DFT results

4H-zinc(II) sulfide, -0.8% uniaxial strain parallel to [0001] by GGA-PBEsol (remark: without LO-TO splitting) => ω_max(Γ) 340 1/cm; vs measured: unstrained ZnS (F-43m): highest zone-centre phonon = 278 cm⁻¹ (at 16 K, by Raman scattering)
orthorhombic Pb3TeO4I2 (Amm2) by GGA-PBEsol (remark: without LO-TO splitting) => ω_max(Γ) 560 1/cm
orthorhombic MgBe3S2Te2 (Amm2) by HSE => calculated bandgap energy 1.70 eV
rhombohedral BeHg3TeS3 (R3m), -2.4% uniaxial strain parallel to [1-100] by r²SCAN => strain energy per atom 2.102 meV atom⁻¹, uniaxial stress σ (positive in tension) -1.104 GPa